compound	symmetry	system	expt.	method	remark	result
Pb2SnSe3	P-3m1	(11-20) surface, 8.5 Å film	-	LDA	-	electron affinity 4.02 eV
B1 CaTe	-	(110) face, t_film = 8.9 Å	-	PBE+D3(BJ)	doubtful: it includes the strain energy of another functional's geometry	surface energy 0.85 J/m2
Zr2HfSiO8	Cmm2	neutral Zr vacancy (site 2 of 2), 24-atom cell	-	r2SCAN	-	net spin moment of the cell 4.001 μB; largest spin moment on one atom 0.697 μB
MgZnSiO4	Imma	-	-	PBE	-	lattice constant a 5.758 Å; lattice constant b 5.846 Å; lattice constant c 8.194 Å; density 4.377 g/cm³; mean distance to the nearest neighbour 1.800 Å; mean distance from Si to its 4 nearest neighbours 1.679 Å
YScInN3	I4mm, no. 107	(110) face, t_film = 9.4 Å	-	r2SCAN	-	calculated smallest direct gap 1.199 eV
ordered Mg0.25Zn0.75O	P-4m2, no. 115	-	Mg0.25Zn0.75O (alloy, wurtzite, P63mc): band gap 3.8 eV (film, 300 K, optical absorption)	B3LYP	-	calculated widest gap near the Fermi level 3.347 eV; calculated gap between filled and empty levels 3.347 eV
MgZnF4	Cmmm	neutral H interstitial, under -2% of biaxial strain in the (001) plane ({001} on the underlying tetragonal axes), 24-atom cell	-	LAK	-	net spin moment of the cell 1 μB; largest spin moment on one atom 0.368 μB
Fe8Co4Ni3Pd	Pmm2, no. 25	-	-	PET-OMat-S (machine-learned potential)	-	shear modulus (Hill average) 42.85 GPa; Young's modulus (Hill average) 117.3 GPa; highest zone-centre vibration of the computed cell 289.4 cm⁻¹; Poisson's ratio (Hill average) 0.369; longitudinal speed of sound in a polycrystal 4.898 km/s; transverse speed of sound in a polycrystal 2.232 km/s
ferroelectric LiTaO3	-	(11-20) face, t_film = 7.8 Å	-	PET-OMAD-S (machine-learned potential)	-	surface energy 1.45 J/m2
cinnabar HgTe	P3121, no. 152	-	HgTe (zincblende, F-43m): band gap 0.0 eV (298 K, zero-gap, direct)	HSE06@PBE	-	calculated band gap 0.74 eV
ZrTiN2	R-3m	neutral Ti vacancy, 32-atom cell	-	LDA	-	density of states within about 0.4 eV of the Fermi level 0.299 states/eV per atom
B1 ZnO	-	(001) face, t_film = 12.8 Å	ZnO (P63mc): electron affinity 4.5 eV	PBEsol	-	electron affinity 4.42 eV
half-Heusler HfPtGe	-	-	-	PBEsol	-	lattice constant a 6.106 Å; density 13.02 g/cm³; mean distance to the nearest neighbour 2.644 Å; shortest distance between two atoms 2.644 Å
TiW2ReS8	Pmm2, no. 25	-	-	PBE+D3(BJ)	-	formation energy -0.90 eV/atom
HfCoNiSi2	I-4m2	-	-	PBEsol	-	density of states within about 0.2 eV of the Fermi level 0.743 states/eV per atom
InSbSeTe2	R3m, no. 160	two-dimensional (2D) nanosheet, 3-layer	-	PBEsol	doubtful	work function 4.39 eV